First-principles data

Within PBEsol+DMFT at 300 K with a fixed double counting, paramagnetic, CsTi2OTe2 (space group P4/mmm) (double counting: fixed, kelvin: 300) is found to have a band gap of the paramagnetic state from DMFT of 0.0 eV, a ratio of the DMFT effective mass to the band mass of 1.7, a Sommerfeld coefficient γ per formula unit from DMFT of 12.0 mJ/(mol K²), a largest long-lived local moment of the paramagnet along a single axis from dynamical mean-field theory of 0.3 μB and a largest DMFT instantaneous on-site magnetic moment (z component) of 1.58 μB.

Within PBEsol+DMFT at 600 K, paramagnetic, rhombohedral NaLaRu₂O₆ (space group #155) (double counting: following, kelvin: 600) is found to have a band gap of the paramagnetic state from DMFT of 0.0 eV, a ratio of the DMFT effective mass to the band mass of 2.5, a Sommerfeld coefficient γ per formula unit from DMFT of 45.4 mJ/(mol K²), a largest long-lived local moment of the paramagnet along a single axis from dynamical mean-field theory of 1.2 μB and a largest DMFT instantaneous on-site magnetic moment (z component) of 1.85 μB.

Within PBEsol+DMFT at 600 K with a fixed double counting, paramagnetic, tetragonal BaFe₂P₂ (space group #139) (double counting: fixed, kelvin: 600) is found to have a band gap of the paramagnetic state from DMFT of 0.0 eV, a ratio of the DMFT effective mass to the band mass of 1.7, a Sommerfeld coefficient γ per formula unit from DMFT of 12.7 mJ/(mol K²), a largest long-lived local moment of the paramagnet along a single axis from dynamical mean-field theory of 0.6 μB and a largest DMFT instantaneous on-site magnetic moment (z component) of 1.91 μB.

As measured, NiTa3S6 (P6322) has a band gap of 0 eV (metallic, no gap). hexagonal NiTa₃S₆ (space group #182) (double counting: fixed, kelvin: 600) was studied in PBEsol+DMFT at 600 K with a fixed double counting, paramagnetic, where its band gap of the paramagnetic state from DMFT equals 0.0 eV, its ratio of the DMFT effective mass to the band mass equals 1.7, its Sommerfeld coefficient γ per formula unit from DMFT equals 33.7 mJ/(mol K²), its largest long-lived local moment of the paramagnet along a single axis from dynamical mean-field theory equals 0.6 μB and its largest DMFT instantaneous on-site magnetic moment (z component) equals 1.09 μB.

Experiment gives CoSb2O6 (P42/mnm) an optical gap of 1.82 eV (powder, UV-visible spectroscopy). trigonal CoSb₂O₆ (space group #162) (double counting: following, kelvin: 1200) was studied in PBEsol+DMFT at 1200 K, paramagnetic, where its band gap of the paramagnetic state from DMFT equals 2.1 eV, its largest long-lived local moment of the paramagnet along a single axis from dynamical mean-field theory equals 2.9 μB and its largest DMFT instantaneous on-site magnetic moment (z component) equals 2.93 μB.

Within PBEsol+DMFT at 600 K, paramagnetic, rhombohedral Li₅Ni₃O₈ (space group #166) (double counting: following, kelvin: 600) is found to have a band gap of the paramagnetic state from DMFT of 0.0 eV, a ratio of the DMFT effective mass to the band mass of 1.7, a Sommerfeld coefficient γ per formula unit from DMFT of 44.4 mJ/(mol K²), a largest long-lived local moment of the paramagnet along a single axis from dynamical mean-field theory of 0.4 μB and a largest DMFT instantaneous on-site magnetic moment (z component) of 1.23 μB.

LuCo5 (space group P6/mmm) (j: 1.0, double counting: fixed, kelvin: 600) was studied in PBEsol+DMFT at 600 K with J = 1 eV and a fixed double counting, paramagnetic, where its band gap of the paramagnetic state from DMFT equals 0.0 eV, its ratio of the DMFT effective mass to the band mass equals 2.4, its Sommerfeld coefficient γ per formula unit from DMFT equals 93.0 mJ/(mol K²), its largest long-lived local moment of the paramagnet along a single axis from dynamical mean-field theory equals 0.8 μB and its largest DMFT instantaneous on-site magnetic moment (z component) equals 1.62 μB.

Within PBEsol+DMFT at 600 K with a fixed double counting, paramagnetic, tetragonal KCo₄S₄ (space group #87) (double counting: fixed, kelvin: 600) is found to have a band gap of the paramagnetic state from DMFT of 0.0 eV, a ratio of the DMFT effective mass to the band mass of 2.6, a Sommerfeld coefficient γ per formula unit from DMFT of 69.3 mJ/(mol K²), a largest long-lived local moment of the paramagnet along a single axis from dynamical mean-field theory of 1.1 μB and a largest DMFT instantaneous on-site magnetic moment (z component) of 1.77 μB.

Within PBEsol+DMFT at 1200 K with a fixed double counting, paramagnetic, cubic Fe₇Sn (space group #229) (double counting: fixed, kelvin: 1200) is found to have a band gap of the paramagnetic state from DMFT of 0.0 eV, a largest long-lived local moment of the paramagnet along a single axis from dynamical mean-field theory of 2.3 μB and a largest DMFT instantaneous on-site magnetic moment (z component) of 2.62 μB.

Mn3O4 (space group I41/amd) (u: 4.6, double counting: following, kelvin: 600) was studied in PBEsol+DMFT at 600 K with U = 4.6 eV, paramagnetic, where its band gap of the paramagnetic state from DMFT equals 1.9 eV, its largest long-lived local moment of the paramagnet along a single axis from dynamical mean-field theory equals 4.8 μB and its largest DMFT instantaneous on-site magnetic moment (z component) equals 4.79 μB.

orthorhombic V₂Ni₃Sb₃ (space group #44) (double counting: fixed, kelvin: 600) was studied in PBEsol+DMFT at 600 K with a fixed double counting, paramagnetic, where its band gap of the paramagnetic state from DMFT equals 0.0 eV, its ratio of the DMFT effective mass to the band mass equals 1.6, its Sommerfeld coefficient γ per formula unit from DMFT equals 39.7 mJ/(mol K²), its largest long-lived local moment of the paramagnet along a single axis from dynamical mean-field theory equals 0.7 μB and its largest DMFT instantaneous on-site magnetic moment (z component) equals 2.07 μB.

MnAl₂O₄ spinel (space group #227) (u: 6.6, double counting: following, kelvin: 600) was studied in PBEsol+DMFT at 600 K with U = 6.6 eV, paramagnetic, where its band gap of the paramagnetic state from DMFT equals 4.9 eV, its largest long-lived local moment of the paramagnet along a single axis from dynamical mean-field theory equals 4.8 μB and its largest DMFT instantaneous on-site magnetic moment (z component) equals 4.84 μB.

Within PBEsol+DMFT at 600 K, paramagnetic, orthorhombic Sr₄MnO₅ (space group #47) (double counting: following, kelvin: 600) is found to have a band gap of the paramagnetic state from DMFT of 0.0 eV, a largest long-lived local moment of the paramagnet along a single axis from dynamical mean-field theory of 4.1 μB and a largest DMFT instantaneous on-site magnetic moment (z component) of 4.18 μB.

monoclinic SrCrTeO₆ (space group #5) (u: 7.5, double counting: following, kelvin: 600) was studied in PBEsol+DMFT at 600 K with U = 7.5 eV, paramagnetic, where its band gap of the paramagnetic state from DMFT equals 0.3 eV, its largest long-lived local moment of the paramagnet along a single axis from dynamical mean-field theory equals 2.0 μB and its largest DMFT instantaneous on-site magnetic moment (z component) equals 2.34 μB.

Within PBEsol+DMFT at 600 K with a fixed double counting, paramagnetic, SrNi2Si (space group Pmmn) (double counting: fixed, kelvin: 600) is found to have a band gap of the paramagnetic state from DMFT of 0.0 eV, a ratio of the DMFT effective mass to the band mass of 1.2, a Sommerfeld coefficient γ per formula unit from DMFT of 4.1 mJ/(mol K²), a largest long-lived local moment of the paramagnet along a single axis from dynamical mean-field theory of 0.0 μB and a largest DMFT instantaneous on-site magnetic moment (z component) of 0.94 μB.

orthorhombic V₂P (space group #59) (double counting: fixed, kelvin: 600) was studied in PBEsol+DMFT at 600 K with a fixed double counting, paramagnetic, where its band gap of the paramagnetic state from DMFT equals 0.0 eV, its ratio of the DMFT effective mass to the band mass equals 1.5, its Sommerfeld coefficient γ per formula unit from DMFT equals 11.5 mJ/(mol K²), its largest long-lived local moment of the paramagnet along a single axis from dynamical mean-field theory equals 0.6 μB and its largest DMFT instantaneous on-site magnetic moment (z component) equals 1.95 μB.

orthorhombic ThCoCu₄ (space group #65) (double counting: fixed, kelvin: 600) was studied in PBEsol+DMFT at 600 K with a fixed double counting, paramagnetic, where its band gap of the paramagnetic state from DMFT equals 0.0 eV, its ratio of the DMFT effective mass to the band mass equals 1.2, its Sommerfeld coefficient γ per formula unit from DMFT equals 11.1 mJ/(mol K²), its largest long-lived local moment of the paramagnet along a single axis from dynamical mean-field theory equals 0.2 μB and its largest DMFT instantaneous on-site magnetic moment (z component) equals 1.47 μB.

Within PBEsol+DMFT at 600 K with J = 0.28 eV and a fixed double counting, paramagnetic, trigonal NaTi₂Se₃ (space group #164) (j: 0.28, double counting: fixed, kelvin: 600) is found to have a band gap of the paramagnetic state from DMFT of 0.0 eV, a ratio of the DMFT effective mass to the band mass of 1.7, a Sommerfeld coefficient γ per formula unit from DMFT of 30.7 mJ/(mol K²), a largest long-lived local moment of the paramagnet along a single axis from dynamical mean-field theory of 0.6 μB and a largest DMFT instantaneous on-site magnetic moment (z component) of 1.57 μB.

tetragonal Ba₂CoTaO₆ (space group #139) (double counting: following, kelvin: 600) was studied in PBEsol+DMFT at 600 K, paramagnetic, where its band gap of the paramagnetic state from DMFT equals 3.0 eV, its largest long-lived local moment of the paramagnet along a single axis from dynamical mean-field theory equals 3.7 μB and its largest DMFT instantaneous on-site magnetic moment (z component) equals 3.75 μB.

tetragonal Mn₂Be (space group #140) (double counting: fixed, kelvin: 600) was studied in PBEsol+DMFT at 600 K with a fixed double counting, paramagnetic, where its band gap of the paramagnetic state from DMFT equals 0.0 eV, its largest long-lived local moment of the paramagnet along a single axis from dynamical mean-field theory equals 2.6 μB and its largest DMFT instantaneous on-site magnetic moment (z component) equals 3.05 μB.

half-Heusler VNiSb (double counting: fixed, kelvin: 600) was studied in PBEsol+DMFT at 600 K with a fixed double counting, paramagnetic, where its band gap of the paramagnetic state from DMFT equals 0.0 eV, its ratio of the DMFT effective mass to the band mass equals 3.4, its Sommerfeld coefficient γ per formula unit from DMFT equals 105.3 mJ/(mol K²), its largest long-lived local moment of the paramagnet along a single axis from dynamical mean-field theory equals 2.1 μB and its largest DMFT instantaneous on-site magnetic moment (z component) equals 2.69 μB.

Within PBEsol+DMFT at 600 K, paramagnetic, orthorhombic NaRuO₃ (space group #52) (double counting: following, kelvin: 600) is found to have a band gap of the paramagnetic state from DMFT of 0.0 eV, a ratio of the DMFT effective mass to the band mass of 1.4, a Sommerfeld coefficient γ per formula unit from DMFT of 5.4 mJ/(mol K²), a largest long-lived local moment of the paramagnet along a single axis from dynamical mean-field theory of 0.5 μB and a largest DMFT instantaneous on-site magnetic moment (z component) of 1.78 μB.

orthorhombic PdRuO₄ (space group #65) (double counting: following, kelvin: 600) was studied in PBEsol+DMFT at 600 K, paramagnetic, where its band gap of the paramagnetic state from DMFT equals 0.0 eV, its largest long-lived local moment of the paramagnet along a single axis from dynamical mean-field theory equals 1.4 μB and its largest DMFT instantaneous on-site magnetic moment (z component) equals 2.01 μB.

Within PBEsol+DMFT at 600 K, paramagnetic, tetragonal CuCdPd₂O₄ (space group #131) (double counting: following, kelvin: 600) is found to have a band gap of the paramagnetic state from DMFT of 0.2 eV, a largest long-lived local moment of the paramagnet along a single axis from dynamical mean-field theory of 0.8 μB and a largest DMFT instantaneous on-site magnetic moment (z component) of 0.96 μB.